DFT results

ordered Hf$_{0.75}$Zr$_{0.25}$S$_{0.25}$Se$_{1.75}$ (Cm, #8), two-dimensional structure, 2 ML by PBE -> mean electron effective mass 0.32 m_e
ordered Mg$_{0.2}$Zn$_{0.8}$S (R3m, #160), (11-20) facet, thickness t = 5.8 Å by PBE -> surface energy 0.45 J/m2
wurtzite CdSe (P63mc) by r2SCAN -> lattice constant a 4.343 Å, lattice constant c 7.084 Å; vs observed: a = 4.3, c = 7.011 Å (wurtzite, powder, X-ray total scattering PDF refinement)
Ga2Al2N3Sb (Pm), neutral Sb-on-Ga antisite (next to 1 N), 32-atom cell, from the pure elements by r2SCAN -> formation energy 1.07 eV
ThCu2Si2 (I4/mmm), Sr substituting for Th, 1 in 5 by r2SCAN+D3(BJ)-ATM -> density of states within about 0.4 eV of the Fermi level 0.239 states/eV per atom
CN$_3$Zr$_6$ (R3, #146), S-on-N substitution ($\mathrm{S_{N}}$) (site 1 of 3), substituted fraction x = 1/9 by r2SCAN (remark: doubtful: it includes the strain energy of another functional's geometry) -> substitution energy 0.99 eV
O$_5$Ta$_2$ (Pbam, #55), Ti-on-Ta substitution ($\mathrm{Ti_{Ta}}$), substituted fraction x = 1/8 by PBEsol (remark: doubtful) -> net spin moment of the cell 0.996 μB, largest spin moment on one atom 0.234 μB
AlO$_3$Sc (R3c, #161) by MACE-MPA-0 (machine-learned potential) -> elastic constant C44 101.5 GPa, Poisson's ratio (Hill average) 0.260, longitudinal speed of sound in a polycrystal 8.927 km/s, transverse speed of sound in a polycrystal 5.085 km/s, elastic Debye temperature 780.6 K; vs observed: AlO3Sc (Pnma): transverse speed of sound 4.86 km/s (polycrystal, bulk density 4.15 g/cm3); AlO3Sc (perovskite, Pnma): longitudinal speed of sound 10.08 km/s (isotropic aggregate)
BeS$_2$TeZn$_2$ (Imm2, #44), (010) facet, thickness t = 5.9 Å by PBE -> ionization energy 4.89 eV
wurtzite AlP, (10-10) facet, thickness t = 13.5 Å by HSE06 -> ionization energy 6.15 eV
Ga2AlBi3 (I-4m2), (100) surface, 6.7 Å film by PBEsol -> density of states within about 0.2 eV of the Fermi level 0.184 states/eV per atom
S$_2$Zr (P6$_3$mc, #186), two-dimensional structure, 2 ML by LDA -> calculated band gap 0.90 eV; vs observed: bulk S2Zr (1T, P-3m1): band gap 1.7 eV
InNPSc (R3m, #160), neutral missing P atom ($\mathrm{v_{P}}$), supercell of 28 atoms by PBEsol -> mean outward shift of the defect site's first shell of neighbours -0.223 Å, largest shift of a host atom 0.405 Å
Ba$_4$BrClF$_4$I$_2$ (I4mm, #107) by PW91 (remark: doubtful: it includes the strain energy of another functional's geometry) -> formation energy -3.09 eV/atom
A-type Y2O3 (P-3m1), (11-20) surface, 7.3 Å film by HSE06@PBE -> calculated band gap 4.21 eV; vs observed: bulk Y2O3 (cubic, Ia-3): band gap 5.6 eV
Al6Te2SSe3, As substituting for Se (site 2 of 2) in a sheet, 1 in 9 by HSEsol (remark: doubtful) -> electron affinity 4.95 eV
W2MoSi6 (I4/mmm), (110) surface, 9.1 Å film by PBEsol -> surface energy 2.50 J/m2
α-CdO$_4$S, (100) facet, thickness t = 13.0 Å by PBE -> calculated smallest direct gap 3.312 eV
ordered Sn$_2$SbBr$_{0.5}$Cl$_{0.5}$ (P2/m, #10) by SCAN (remark: doubtful: it includes the strain energy of another functional's geometry) -> energy of mixing from Sn2SbCl and Sn2SbBr in the R-3m structure 2.761 meV/atom
F$_2$Pb (R-3m, #166), Se-on-F substitution ($\mathrm{Se_{F}}$), doped at 1 in 16, biaxially strained by -3% in the (111) plane by PBE (remark: doubtful: it includes the strain energy of another functional's geometry) -> substitution energy 5.39 eV
alpha-SiZr by PBE (remark: doubtful: it includes the strain energy of another functional's geometry) -> formation energy -0.96 eV/atom; vs observed: formation enthalpy -37 kcal/mol (FeB type, 298 K)
CuMgS$_2$ (C2/m, #12), (100) facet, thickness t = 10.0 Å by RPBE (remark: doubtful: it includes the strain energy of another functional's geometry) -> surface energy 0.35 J/m2
NaZnH3 (Pm-3m) by WC -> volume 9.7 Å³/atom
LaO$_3$Y (P2$_1$/m, #11), (010) facet, thickness t = 7.6 Å by PBE -> surface energy 1.00 J/m2
BP (P6$_3$/mmc, #194), two-dimensional structure, 4 ML by PBE -> ionization energy 5.47 eV
K4BePAs (R3m), (11-20) surface, 5.7 Å film by LDA -> electron affinity 0.75 eV
Bi5SbSe9, sheet by r2SCAN+D4 (remark: doubtful) -> ionization energy 5.93 eV
Ga$_5$InN$_6$ (P3m1, #156), Si-on-Ga substitution ($\mathrm{Si_{Ga}}$) (site 1 of 5), substituted fraction x = 1/15 by PBEsol -> substitution energy -0.28 eV
MnN$_2$Si (Pna2$_1$, #33), Sb-on-Si substitution ($\mathrm{Sb_{Si}}$), substituted fraction x = 1/8 by LDA -> net spin moment of the cell 1 μB, largest spin moment on one atom 4.430 μB
ordered SbSn$_{1.75}$Ge$_{0.25}$ (P2, #3) by PBEsol -> formation energy 0.03 eV/atom
beta-NaS (P6$_3$/mmc, #194), P-on-S substitution ($\mathrm{P_{S}}$), substituted fraction x = 1/16 by LDA -> net spin moment of the cell 1 μB, largest spin moment on one atom 0.206 μB
CNTi$_2$ (P4/mmm, #123) by LDA -> density of states within about 0.2 eV of the Fermi level 0.311 states/eV per atom, mean Fermi velocity 6.035 10⁵ m/s